- TiMn5Sn2 intermetallic [Amm2], (100) in-plane biaxial strain of +3%: DFT-PBE (remark: doubtful) lattice constant a 4.308 Å, lattice constant b 5.897 Å, lattice constant c 9.600 Å, density 7.626 g/cm³, mean distance to the nearest neighbour 2.568 Å, shortest distance from Ti to its first shell of neighbours 2.503 Å
- HfMoN2 [P-3m1], +1.6% biaxial strain in the (11-20) plane: DFT (r2SCAN) lattice constant a 2.986 Å, lattice constant c 5.844 Å, density 11.28 g/cm³, mean distance to the nearest neighbour 2.245 Å, shortest distance from Hf to its first shell of neighbours 2.258 Å, longest distance from Hf to its first shell of neighbours 2.264 Å
- scandium gallium oxide ScGaO3 [R32], pressurized to 16 GPa: DFT-PBE lattice constant a 5.102 Å, lattice constant c 13.65 Å, density 5.265 g/cm³, mean distance to the nearest neighbour 1.966 Å, shortest distance from O to its first shell of neighbours 1.937 Å, longest distance from O to its first shell of neighbours 2.174 Å
- molybdenum zirconium selenide MoZrSe4 [P-6m2], (0001) in-plane biaxial strain of +1%: rev-vdW-DF2 lattice constant a 3.525 Å, lattice constant c 12.88 Å, density 6.030 g/cm³, mean distance to the nearest neighbour 2.634 Å, shortest distance from Se to its first shell of neighbours 2.592 Å, longest distance from Se to its first shell of neighbours 2.676 Å
- Pt6GaPb [P4/mmm]: DFT (r2SCAN) lattice constant a 4.007 Å, lattice constant c 8.023 Å, density 18.65 g/cm³, mean distance to the nearest neighbour 2.761 Å, shortest distance from Pb to its first shell of neighbours 2.834 Å, longest distance from Pb to its first shell of neighbours 2.937 Å
- aluminum scandium nitride Al2ScN3 [P3m1], uniaxial strain ∥ [1-100]: +1.5%: DFT-PBEsol lattice constant a 3.269 Å, lattice constant c 15.33 Å, density 3.330 g/cm³, mean distance to the nearest neighbour 1.922 Å, shortest distance from N to its first shell of neighbours 1.884 Å, longest distance from N to its first shell of neighbours 2.145 Å
- YGa2 intermetallic [P6/mmm]: DFT (r2SCAN) (remark: doubtful: two programs disagree under PBEsol) lattice constant a 4.172 Å, shortest distance from Ga to its first shell of neighbours 2.409 Å, longest distance from Ga to its first shell of neighbours 2.409 Å; vs expt.: a = 4.211, c = 4.112 Å (diffraction)
- tantalum diselenide, two-dimensional crystal: DFT-PBEsol lattice constant a 3.422 Å, mean distance to the nearest neighbour 2.587 Å, height between the outermost atoms 3.340 Å, shortest distance from Se to its first shell of neighbours 2.587 Å, longest distance from Se to its first shell of neighbours 2.587 Å